KIO2F2 in Pca21, no. 29 by DFT-r2SCAN -> cell volume per atom 17 Å³ per atom; vs expt.: volume 17.53 Å³/atom (diffraction)
Li2AuI3 in C222, no. 21 by r2SCAN+rVV10 -> cell volume per atom 33 Å³ per atom
PaPS in P21/c by r2SCAN+rVV10 -> cell volume per atom 24 Å³ per atom
In4Sn in I4/m, no. 87 by r2SCAN+rVV10 -> cell volume per atom 26 Å³ per atom
AgI3 in Immm by r2SCAN+rVV10 -> cell volume per atom 35 Å³ per atom
LiScS2 in I41/amd, no. 141 by DFT-r2SCAN -> cell volume per atom 18 Å³ per atom
SrDyAlO4 in I4mm, no. 107 by DFT-r2SCAN -> cell volume per atom 12 Å³ per atom
Pb2MgTeO6 in Fm-3m, no. 225 by DFT-HSE06 -> cell volume per atom 13 Å³ per atom; vs expt.: volume 12.79 Å³/atom (diffraction)